Calculated properties

tetragonal Zr2TaGe2(101) surface (P4/mbm), 9.9 Å thick film
functional: r2SCAN+SOC
WF: 3.8 eV

nickel monosilicide, slab model of the (001) surface, roughly 11 Å in thickness, outermost Ni sites occupied by Pt
functional: PBEsol
calculated E_gap: 0.0 eV

Mg2HfIn (P4/mmm), Ge substituting for In, 1 in 8
functional: N12
mean density of states in a window of roughly ±0.4 eV centred on EF: 0.423 states/eV per atom

monoclinic CdZn3Se4 (Cm), B-on-Zn substitution (site 1 of 3), 1-in-12 replacement
functional: r2SCAN+D4
substitutional energy: 3.8 eV

tetragonal Sc3ZnGa2 (P4/mmm), neutral antisite Ga on the Zn sublattice, 24 atoms per supercell, pure elements as reference
functional: HSE06
remark: doubtful: it includes the strain energy of another functional's geometry
defect formation enthalpy ΔHf: -0.5 eV

trigonal HgSbAs (P3m1), Ga-on-Sb substitution, 1-in-9 replacement
functional: optB86b-vdW
remark: doubtful: it includes the strain energy of another functional's geometry
substitutional energy: -0.1 eV

PtSSe (Cm)
functional: HSE06+D3
mean layer spacing: 5.279 angstrom

monoclinic TiMo2Al8 (Cm), Ta-on-Ti substitution, 1-in-5 replacement
functional: r2SCAN+SOC
mean density of states in a window of roughly ±0.4 eV centred on EF: 0.380 states/eV per atom

NiCuAl2 (Fm-3m), Au substituting for Cu, 1 in 8
functional: r²SCAN
substitutional energy: 0.4 eV

orthorhombic KLiO (Cmce)
functional: PBEsol
formation energy from the elements: -1.5 eV/atom

hexagonal YH3O3 (P63/m)
functional: HSE06
calculated largest gap near EF: 5.488 eV
calculated HOMO-LUMO energy gap ΔEHL: 5.488 eV

In5PAs3Sb (Imm2)
functional: PBEsol
GH: 25.42 GPa
Hill-averaged Young's modulus: 65.98 GPa
isotropic Poisson ratio (VRH): 0.298
empirically estimated Vickers hardness: 3.839 GPa
speed of sound (longitudinal, polycrystalline): 4.013 km s⁻¹
transverse sound velocity vt of the polycrystalline aggregate: 2.153 km s⁻¹

β-magnesium pyrovanadate, As-on-O substitution (site 2 of 7), 7.14% As doping
functional: revM11
calculated HOMO-LUMO energy gap ΔEHL: 7.267 eV
net μ_spin per cell: 1 μ_B
maximum spin magnetic moment on a single atom: 0.931 μ_B

orthorhombic PbSbO2I(100) surface (Cmcm), 11.5 Å thick film
functional: HISS
calculated direct gap Eg,dir: 2.699 eV
experiment: bulk PbSbO2I (alloy, I4/mmm): band gap = 2.48 eV (UV/Vis diffuse reflectance)

Ba3CaMg4Bi8 (I4mm)
functional: r²SCAN
atomic volume: 34 A^3/atom

ScIn2Hf4N7 (C2/m), Al substituting for In, 1 in 4
functional: r2SCAN+SOC
mean density of states in a window of roughly ±0.4 eV centred on EF: 0.159 states/eV per atom

hexagonal Au2Sn3 (P6_3/mmc), neutral Au vacancy, supercell size: 40 atoms, chemical potential limit: Sn-rich
functional: MACE-MPA-0 (machine-learned potential)
defect formation enthalpy ΔHf: 0.3 eV

monoclinic RbZnInAs2 (C2/m)
functional: optB88-vdW
remark: doubtful: it includes the strain energy of another functional's geometry
formation energy from the elements: -0.3 eV/atom

KCuH2 (I-42d), neutral K vacancy, 32-atom cell, from the pure elements
functional: PBEsol
defect formation enthalpy ΔHf: 1.3 eV

hexagonal Sc3PtGa5 (P-62m), neutral antisite Pt on the Sc sublattice, 27 atoms per supercell
functional: HISS
mean density of states in a window of roughly ±0.4 eV centred on EF: 0.267 states/eV per atom

Mg4PdAl, (100) film, about 10 Å thick, with Ag for the outermost Mg
functional: HSE06
calculated E_gap: 0.0 eV

Pb2MoO5 (C2/m), W substituting for Mo, 25% W
functional: LC-ωPBE
remark: doubtful: differences from other cells or methods may come from unequal k-meshes, smearings or other settings
calculated largest gap near EF: 8.885 eV
calculated HOMO-LUMO energy gap ΔEHL: 8.885 eV
experiment: undoped Pb2MoO5 (C2/m): band gap = 4.25 eV (single crystal, optical absorption edge)

trigonal TiNbCAs (P-3m1), neutral antisite C on the Ti sublattice, 32 atoms per supercell
functional: HSE06
mean density of states in a window of roughly ±0.4 eV centred on EF: 0.277 states/eV per atom

LiBiF4 (I41/a), (001) surface, 5.6 Å film
functional: r²SCAN
valence band maximum below the vacuum level: 8.0 eV